{"compound": "Y₃Ga₅O₁₂ garnet", "system": "at 300 K", "method": "r2SCAN", "lattice thermal conductivity [W m-1 K-1]": 8.4, "phonon thermal conductivity of the isotopically pure crystal [W m-1 K-1]": 8.4, "lattice thermal conductivity at a grain size of 100 nm [W m-1 K-1]": 4.2, "phonon thermal diffusivity [mm²/s]": 3.1, "isochoric volumetric heat capacity [MJ/(m³ K)]": 2.73, "heat-capacity-weighted anharmonic phonon linewidth as a percentage of frequency": 1.8, "lab value": "thermal conductivity = 9 W/(m K) (300 K)"}